Computed values

Al₂Te₂Se (Imm2, #44) by r²SCAN → bulk modulus K 26 GPa
SrNaBO₃ (P2₁/c, #14) by r²SCAN → bulk modulus K 80 GPa
Lu2Co2O7 (Fd-3m) by r²SCAN → bulk modulus K 221 GPa
Li12ZnFe3(HPO4)4(PO4)4 (P-1) by r2SCAN+U → bulk modulus K 79 GPa
Ga₅Mn₂Sc (I4/mmm, #139) by r2SCAN+rVV10 → bulk modulus K 90 GPa
TiZn3Ga3 (R-3m) by r²SCAN → bulk modulus K 92 GPa
Al₂MgCa₄Si₃O₁₄ (P1, #1) by r²SCAN → bulk modulus K 100 GPa
ZrOsH3 (Cmcm) by r2SCAN+rVV10 → bulk modulus K 170 GPa
Mg2Pt6B (P4/mmm) by r²SCAN → bulk modulus K 197 GPa
ZrAg₂Rb₂S₄ (C222, #21) by r2SCAN+rVV10 → bulk modulus K 29 GPa
InIrTb (P6̄2m, #189) by r²SCAN → bulk modulus K 120 GPa
Zn₂RhLi₅ (Pbam, #55) by r²SCAN → bulk modulus K 40 GPa
AlGa₂N₃ (Cmc2₁, #36) by r²SCAN → bulk modulus K 202 GPa
1T-MnSe2 (P-3m1) by r²SCAN → bulk modulus K 23 GPa; vs experimental value: MnSe2 (Pa-3): bulk modulus = 56.1 GPa (powder, synchrotron X-ray diffraction in a diamond-anvil cell)
Pb₄Sb₂Te₂S₅ (R3̄m, #166) by r2SCAN+rVV10 → bulk modulus K 43 GPa
Cu₃SbSe₄ (Pmn2₁, #31) by r²SCAN → bulk modulus K 65 GPa
Pd₂Sb₃Te (P3̄m1, #164) by r2SCAN+rVV10 → bulk modulus K 59 GPa
In₂Eu₂Sr₂N (I4₁/amd, #141) by r2SCAN+rVV10 → bulk modulus K 42 GPa
SbN₉ (R3̄, #148) by r2SCAN+rVV10 → bulk modulus K 19 GPa
MoNb₂O₈ (P1, #1) by r²SCAN → bulk modulus K 140 GPa
Sn₃In₂Ba₃ (Cmcm, #63) by r2SCAN+rVV10 → bulk modulus K 34 GPa
ScPtIn (P-62m) by r2SCAN+rVV10 → bulk modulus K 126 GPa
AlMoGe (P3₂12, #153) by r²SCAN → bulk modulus K 176 GPa
Rh₃Tm₂Ge₅ (C2/c, #15) by r²SCAN → bulk modulus K 140 GPa
ScBiS₃ (R3c, #161) by r2SCAN+rVV10 → bulk modulus K 68 GPa
Cu₂CaSi₂ (I4/mmm, #139) by r2SCAN+rVV10 → bulk modulus K 104 GPa; vs experimental value: bulk modulus = 93 GPa
Cu₂Ni (P3̄m1, #164) by GGA-PBEsol → bulk modulus K 191 GPa
Al₂Pd₁₃ (P1̄, #2) by GGA-PBEsol → bulk modulus K 196 GPa
GaCrV₆ (Pm3̄, #200) by r²SCAN → bulk modulus K 171 GPa
orthorhombic FeNdO₃ by r2SCAN+U → bulk modulus K 184 GPa
Co₃NiSb₃S₅ (R3, #146) by r²SCAN → bulk modulus K 103 GPa
V₂Ba₃O₇ (I4/mmm, #139) by r2SCAN+U → bulk modulus K 116 GPa